Calculated properties

With PW91, we obtain for 2H-AlCuO2 (P6_3/mmc, hexagonal) a volume of 10.3 Å³ per atom. In the lab, it shows a volume of 9.99 Å³/atom (diffraction).

With MS2, we obtain for Cs3LaBr6 (Fm-3m) (remark: doubtful: it includes the strain energy of another functional's geometry) an enthalpy of formation of -2.02 eV atom⁻¹.

With PBEsol, we obtain for Sn2Ag3Co3 (R-3m, rhombohedral) a ρ of 9.996 g cm⁻³, a nearest-neighbor distance averaged over all atoms of 2.584 Å, an a-axis lattice constant of 4.351 Å, a lattice parameter c of 22.43 Å and a ⟨d⟩ from the Ag site to its 14 NNs of 2.966 Å.

With HSE03, we obtain for BaGeO2S (P4/mmm) (at 10 GPa) a calculated band gap of 0.00 eV.

Calculations on face-centered cubic Pt with r2SCAN yield a density of states N(E) averaged over approximately EF ± 0.2 eV of 1.783 states/eV per atom and a mean Fermi velocity ⟨vF⟩ of 4.306 10⁵ m/s.

With revPBE, we obtain for HfN (P6_3/mmc, hexagonal) (remark: doubtful: it includes the strain energy of another functional's geometry) an energy relative to the rock-salt phase of 340.3 meV per atom.

With PBE, we obtain for TaNbC (P3m1) (remark: doubtful) a directionally averaged bare plasma frequency of 3.079 eV, an ωp (basal plane) of 2.951 eV, a Drude plasma energy ħω_p along the c axis of 3.319 eV, a directionally averaged resistivity–mean free path product of 24.78 10⁻¹⁶ Ω m² and a ρ0λ along c of 21.49 10⁻¹⁶ Ω m².

With vdW-DF-cx, we obtain for Cu2H2OS (Pm) a calculated band gap of 0.00 eV.

Calculations on tetragonal CsAuI3 (I4/mmm) (+1.2% biaxial strain in the (100) plane) with MACE-MPA-0+D3(BJ) (machine-learned potential) yield a volume of 42.2 Å³ per atom. As measured, unstrained CsAuI3 (I4/mmm) has a volume of 41.49 Å³/atom (297 K, diffraction).

With LDA, we obtain for Hf3WO8 (P2/m, monoclinic) a calculated band gap of 0.00 eV.

Calculations on a sheet of ordered W0.5Mo0.5S2 (+0.75% equibiaxial in-plane strain) with LDA yield a nearest-neighbor distance averaged over all atoms of 2.389 Å, a thickness between the outermost atoms of 3.102 Å, a shortest S–neighbor distance in the first coordination shell of 2.387 Å and a longest S–neighbour distance in the first coordination sphere of 2.393 Å.

Calculations on WVO4 (Pc, monoclinic) with PBEsol (remark: doubtful: it includes the strain energy of another functional's geometry) yield an enthalpy of formation of -2.15 eV atom⁻¹.

With PBE, we obtain for Zr2HfSiN2 (Amm2, orthorhombic) (remark: doubtful: it includes the strain energy of another functional's geometry) an enthalpy of formation of -0.99 eV atom⁻¹.

With Stillinger-Weber (force field), we obtain for sphalerite ZnSe (+2% (001) biaxial strain) an energy relative to the unstrained structure of 5.377 meV per atom and an avg. in-plane stress (+ = tension) of 1.927 GPa.

With r2SCAN, we obtain for ordered HgS0.25Se0.75 (P3m1, trigonal) (+2.4% (0001) biaxial strain) an a-axis lattice constant of 4.436 Å, a lattice parameter c of 13.90 Å, a ρ of 7.512 g cm⁻³, a nearest-neighbor distance averaged over all atoms of 2.664 Å, a shortest Hg–neighbor distance in the first coordination shell of 2.595 Å and a longest Hg–neighbour distance in the first coordination sphere of 2.709 Å.

With GLLB-SC, we obtain for Cs2Te3 (Cmc2_1, orthorhombic) an average electron effective mass of 0.43 m₀.

Calculations on ordered MnS0.5Se0.5 (P3m1, trigonal) with PBE yield a highest spin magnetic moment among all atomic sites of 4.246 Bohr magnetons.

Calculations on L10 PtNi (AFM, alternating (100) planes) with r2SCAN (remark: doubtful: it includes the strain energy of another functional's geometry) yield a relative energy E_rel (FM-initialized state taken as zero) of 78.12 meV per Ni atom.

With Stillinger-Weber (force field), we obtain for wurtzite HgSe (P63mc) a bulk modulus B0 of 52 GPa. Measurements on HgSe (F-43m) find a bulk modulus of 53.8 GPa.

With PBEsol, we obtain for TaScH2 (Pmmm, orthorhombic) (under biaxial strain of +1.5% in the (001) plane, other dimensions fixed) a density of states N(E) averaged over approximately EF ± 0.2 eV of 0.398 states/eV per atom, a mean Fermi velocity ⟨vF⟩ of 3.430 10⁵ m/s, an energy relative to the unstrained structure of 4.370 meV per atom and an avg. in-plane stress (+ = tension) of 4.242 GPa.

With Vashishta (force field), we obtain for high tridymite (SiO2) (+1.2% (0001) biaxial strain) a volume of 17.5 Å³ per atom. Experiment gives unstrained SiO2 (P63/mmc) a volume of 15.23 Å³/atom (diffraction).

With PBEsol, we obtain for defect chalcopyrite Al2HgSe4 (-3% (110) biaxial strain) a volume of 24.4 Å³ per atom. Experimentally, unstrained Al2HgSe4 (I-4) has a volume of 24.99 Å³/atom (diffraction).

Calculations on ordered Ti0.5Zr0.5 (Pmmn, orthorhombic) with PET-MAD-S 1.6 (machine-learned potential) yield an enthalpy of formation of 0.08 eV atom⁻¹.

With LAK, we obtain for PtHfTe4 (P2/m, monoclinic) (at 4 GPa) a density of states N(E) averaged over approximately EF ± 0.2 eV of 0.295 states/eV per atom.

With PBEsol, we obtain for ordered HfSn0.5Ge0.5O4 (Cmmm, orthorhombic) a polycrystalline transverse sound velocity of 3.625 km/s and a θD from elastic constants of 532.0 K.

Calculations on NaAg2Br2I (P3m1) (+2% biaxial strain in the (11-20) plane) with SevenNet-0 (machine-learned potential) yield an energy relative to the unstrained structure of 0.419 meV per atom and an avg. in-plane stress (+ = tension) of 0.124 GPa.

Calculations on ZrAlYO5 (Amm2, orthorhombic) (at 6 GPa) with MS2 yield a volume of 12.9 Å³ per atom.

Calculations on Li4TaBiNb2O12 (R3) (-1.5% uniaxial strain along [0001]) with PBE0@PBE yield a calculated minimum vertical band gap of 4.499 eV.

Calculations on GaB4P5 (Cm, monoclinic) with PET-OMAD-S (machine-learned potential) yield an enthalpy of formation of -0.33 eV atom⁻¹.

Calculations on In3Ga2As5 (Cm) (-3% biaxial strain in the (100) plane) with PBE yield a longest As–neighbour distance in the first coordination sphere of 2.677 Å and an out-of-plane strain normal to (100) of 2.132 %.

Calculations on SnCaLi (P-6m2, hexagonal) with PBEsol yield a density of states N(E) averaged over approximately EF ± 0.2 eV of 0.402 states/eV per atom.

Calculations on a sheet of Sb2Te3 with LAK yield a calculated band gap of 0.95 eV.